Simulation summary

| compound | symmetry | system | method | remark | result | expt. |
|---|---|---|---|---|---|---|
| A15 triniobium aluminide | - | - | OFR2 | - | ΔEf -0.20 eV atom⁻¹ | formation enthalpy -77 kJ/mol, or -0.2 eV/atom (powder, 298 K, Knudsen effusion vapour pressure) |
| monoclinic LaSbS2Br2 | P21/c | - | GGA-PBEsol | - | V/N 27.3 Å³/atom | volume 28.48 Å³/atom (diffraction) |
| anti-La2O3-type Mg3Sb2 | - | - | BEEF-vdW | - | V/N 27.1 Å³/atom | volume 26.18 Å³/atom (diffraction) |
| tetragonal nickel tantalate | P42/mnm | lattice parameters and atomic positions from r2SCAN+U | HSE | on the structure from r²SCAN+U, of the electrons alone, at long wavelengths | n 2.19; refractive index anisotropy (Δn) 0.100 | - |